First-principles data

| compound | space group | case | method | remark | result | lab value |
|---|---|---|---|---|---|---|
| ordered Ba0.5Sr0.5TiO3 | #225 | - | GGA-PBE | - | V/N 12.7 Å³ per atom | - |
| sodium scandium tetrafluoride (NaScF4) | #166 | - | DFT-LDA | - | calculated electronic band gap 6.41 eV | - |
| vanadium carbide (VC) | #225 | in the unit cell of TaC | vdW-DF-cx | - | B0 105 GPa | - |
| Ti2PbBaO6 | #25 | - | MACE-MPA-0 (machine-learned potential) | doubtful: it relaxed to a cell whose proportions differ from the given one's by over 8% | V/N 13.9 Å³ per atom | - |
| ordered CuIn0.5Al0.5O2 | #164 | - | GGA-PBEsol | - | stiffness matrix element C33 449.8 GPa; stiffness matrix element C44 24.10 GPa | - |
| indium monotelluride (InTe) | #140 | - | GGA-PBE | - | E_f -0.29 eV per atom | formation enthalpy = -71.2 kJ/mol, or -0.369 eV/atom (298.15 K, direct synthesis in a calorimetric bomb) |
| GaAlYLaO6 | #146 | biaxial ε∥ = -1.5%, (0001) plane | GGA-PBE | - | εzz (z normal to the (0001) plane) 0.941 % | - |
| ordered AlP0.5As0.25Sb0.25 | #8 | - | GGA-PBE | - | V/N 23.6 Å³ per atom | - |
| AlZnScO4 | #160 | - | PET-MAD-S 1.6 (machine-learned potential) | - | V/N 10.8 Å³ per atom | - |
| Ge2SiN4 | #9 | biaxial ε∥ = -0.75%, (001) plane | PET-OMAD-S (machine-learned potential) | - | energy relative to the unstrained structure 1.681 meV per atom; mean biaxial stress (tension positive) -3.399 GPa | - |
| sodium plumbite (Na2PbO2) | #15 | - | GGA-PBE | - | calculated electronic band gap 1.89 eV | - |
| Pb2AsI | Amm2 | at 2 GPa | rev-vdW-DF2 | - | V/N 30.9 Å³ per atom | - |
| fluorite-type tin dioxide | - | - | MS2 | - | calculated minimum vertical band gap 1.858 eV | SnO2 (rutile, P42/mnm): band gap = 3.7 eV (0 K) |
| TiGeO4 | P21/c | -4.5% uniaxial strain along [100] | HSEsol | - | calculated electronic band gap 3.31 eV | - |
| SnTiSe2Te2 | - | isolated sheet | MS2 | doubtful: it includes the strain energy of another functional's geometry | E_f -0.57 eV per atom | - |
| Cr2CN | #166 | without spin polarization | r²SCAN | doubtful: it includes the strain energy of another functional's geometry | energy difference ΔE relative to the ferromagnetically initialised solution 604.5 meV per Cr atom | - |
| ordered Ge0.75Sn0.25 | #164 | +1.6% (0001) biaxial strain, out-of-plane dimension fixed | PBE0 | doubtful: the step to a band edge, which was taken from another method's bands, may not hold here | calculated electronic band gap 0.55 eV | - |
| BaAl2HfO6 | R32 | - | GGA-PBEsol | - | calculated electronic band gap 3.15 eV | - |
| Co3Fe | #65 | biaxial ε∥ = +2.4%, (001) plane | DFT-LDA | - | net spin moment 1.55 Bohr magnetons per atom | - |
| TlCr6Na4O12 | #2 | - | PBE+U | - | net spin moment 0.74 Bohr magnetons per atom | - |
| Ta3VO10 | Pm | -1% biaxial strain in the (001) plane | GLLB-SC | - | hole effective mass (harmonic mean over directions) 2.997 m0 | - |
| ordered CoGe0.5Si0.5 | #11 | - | MACE-MPA-0 (machine-learned potential) | - | E_f -0.38 eV per atom | - |
| CuAg | #156 | - | EAM (force field) | - | V/N 14.6 Å³ per atom | - |
| SbFeO2F2 | C2/c | +2% biaxial strain in the (100) plane, other dimensions held | GGA-PBEsol | doubtful | hole effective mass (harmonic mean over directions) 1.003 m0 | - |